Within DFT-LDA, KFeO6Cl (P312) (under 5 GPa pressure) is found to have a net magnetic moment of 0.22 μB per atom.
Within r2SCAN meta-GGA, MgScGa6 (P4/mmm) is found to have a lattice constant a of 5.800 Å, a lattice constant c of 4.104 Å, a density of 5.864 g/cm³ and a mean distance to the nearest neighbour of 2.884 Å.
Within SevenNet-l3i5 (machine-learned potential), Ti5NbCo6 (Immm) (remark: doubtful: it relaxed to a cell whose proportions differ from the given one's by over 8%; without LO-TO splitting) is found to have a highest zone-center phonon frequency of 205 cm⁻¹.
Pb3CdSeTe3 (Cm) was studied in r2SCAN meta-GGA, where its hole mass (harmonic mean over directions) equals 0.272 m_e.
Within r2SCAN meta-GGA, MgGa2HfO6 (R3) is found to have a calculated smallest direct gap of 4.424 eV.
P8TeSe11 (P1) was studied in rev-vdW-DF2 (remark: doubtful), where its hole mass (harmonic mean over directions) equals 0.566 m_e.
Within PET-MAD-S 1.6 (machine-learned potential), SrAg2F8 (I422) is found to have a formation energy of -2.05 eV per atom.
Within rev-vdW-DF2, H4CuO2F2 (C2/m) is found to have an onset of strong absorption (10 per μm) of 3.940 eV, a reflectance at 589 nm of 6.139 %, a refractive index at 589 nm of 1.659, an extinction coefficient at 589 nm of 0.015, a refractive index at 193 nm of 1.640 and an extinction coefficient at 193 nm of 0.203. Experimentally, it has a refractive index of 1.534 (powder, at 589 nm, greatest principal value, grain immersion).
Within r2SCAN meta-GGA, Cu4ZnSn (C2/m) is found to have a formation energy of 0.03 eV per atom.
Ni3Cu5 (P4mm) was studied in EAM (force field), where its volume equals 11.6 Å³ per atom.
Zn2BeCd3Se6 (P3m1) was studied in LMBJ, where its mean electron effective mass equals 0.20 electron masses.
CaRuO4 (I41/amd) was studied in mBEEF, where its largest spin moment on one atom equals 1.041 μB.
Within PET-OMat-S (machine-learned potential), Na3BiAs6Se12 (P-3) is found to have an elastic constant C11 of 26.10 GPa, an elastic constant C12 of 2.94 GPa, an elastic constant C13 of 5.58 GPa, an elastic constant C33 of 14.71 GPa and an elastic constant C44 of -0.22 GPa.
Within GGA-PBEsol, PdAgZnAl (F-43m) (remark: without LO-TO splitting) is found to have a highest zone-center phonon frequency of 243 cm⁻¹.
Within r2SCAN meta-GGA, Mn2Ag2AsS6 (C2/m) (ferromagnetic (100) planes stacked antiferromagnetically) is found to have a net magnetic moment of 0.00 μB per atom.
Within GGA-PBEsol, CuFeBr2I2 (P1) (+1% biaxial strain in the (010) plane) is found to have a hole mass (harmonic mean over directions) of 1.194 m_e, a largest spin moment on one atom of 3.472 μB, an energy relative to the unstrained cell of 0.393 meV/atom and a mean in-plane stress, positive in tension of 0.197 GPa.
Rh4CuZnGa2 (P4/mmm) was studied in vdW-DF-cx (remark: doubtful: it includes the strain energy of another functional's geometry), where its formation energy equals -0.48 eV per atom.
Within PBEsol+SOC, CrZn (Pm-3m) is found to have a net magnetic moment of 0.00 μB per atom.
TlIn4I5 (R-3m) was studied in LAK (remark: doubtful), where its mean electron effective mass equals 0.30 electron masses.
Within HSE12s, Ti2Ru7 (Fmmm) (+1.5% uniaxial deformation along [001]) is found to have a calculated band gap of 0.00 eV.
Within GGA-PBEsol, Pd3Sb (Pm-3m) is found to have a bulk modulus of 177 GPa.
Within DFT-LDA, Ne (Im-3m) (+3% biaxial strain in the (001) plane) is found to have an energy relative to the unstrained cell of -0.168 meV/atom and a mean in-plane stress, positive in tension of -0.051 GPa.
Within r2SCAN meta-GGA, Ba2SrScO6 (Fm-3m) is found to have a calculated band gap of 0.00 eV.
Mg3N2 (P63/mmc) was studied in GGA-PBEsol, where its volume equals 12.6 Å³ per atom.